When TiSi2C3 (space group I-4m2, #119) is calculated with LDA (remark: without LO-TO splitting), the highest phonon wavenumber at q = 0 (without LO–TO splitting) is 835 cm^-1.
In experiments on unstrained TiO2 (anatase, I41/amd), the highest zone-centre phonon is 639 cm⁻¹ (powder, Raman). We ran PET-MAD-S 1.6 (machine-learned potential) on anatase (TiO2) (+3% biaxial strain in the (001) plane) (remark: without LO-TO splitting) and found that its highest phonon wavenumber at q = 0 (without LO–TO splitting) is 556 cm^-1.
When marcasite-type RuP2 (+2% uniaxial strain along [100]) is calculated with MACE-MPA-0+D3(BJ) (machine-learned potential) (remark: without LO-TO splitting), the highest phonon wavenumber at q = 0 (without LO–TO splitting) is 435 cm^-1.
When TlSe-type InTe (-1.5% uniaxial strain along [110]) is calculated with PET-OMAD-S (machine-learned potential) (remark: without LO-TO splitting), the highest phonon wavenumber at q = 0 (without LO–TO splitting) is 182 cm^-1.
We ran SevenNet-0 (machine-learned potential) on a sheet of PtSe2 (+1% biaxial strain in its plane) (remark: without LO-TO splitting) and found that its highest phonon wavenumber at q = 0 (without LO–TO splitting) is 166 cm^-1.
We ran r²SCAN on KCuH3 (space group I4/mcm) (+2.4% uniaxial strain along [110]) (remark: doubtful: the cells may differ in a second way, such as a distortion that only some of them made, so their differences needn't come from the stated change; without LO-TO splitting) and found that its highest phonon wavenumber at q = 0 (without LO–TO splitting) is 1653 cm^-1.
When In2PSb (space group Pmn2_1, #31) is calculated with PET-MAD-S 1.6 (machine-learned potential) (remark: without LO-TO splitting), the highest phonon wavenumber at q = 0 (without LO–TO splitting) is 308 cm^-1.
We ran CHGNet 0.3.0+D3(BJ) (machine-learned potential) on AgBiS2 (space group R-3m, #166) (+3.6% uniaxial strain along [11-20]) (remark: without LO-TO splitting) and found that its highest phonon wavenumber at q = 0 (without LO–TO splitting) is 190 cm^-1.
When AlB2-type TaB2 (space group P6/mmm, #191) is calculated with r²SCAN (remark: without LO-TO splitting), the highest phonon wavenumber at q = 0 (without LO–TO splitting) is 818 cm^-1.
We ran LDA on an atomically thin sheet of TiSSe (on the lattice of HfSSe) (remark: without LO-TO splitting) and found that its highest phonon wavenumber at q = 0 (without LO–TO splitting) is 311 cm^-1.
When ZnSiN2 (space group P3m1, #156) is calculated with LAK (remark: doubtful; without LO-TO splitting), the highest phonon wavenumber at q = 0 (without LO–TO splitting) is 1032 cm^-1.
When YInAl2N4 (space group Cm, #8) is calculated with GGA-PBE (remark: without LO-TO splitting), the highest phonon wavenumber at q = 0 (without LO–TO splitting) is 649 cm^-1.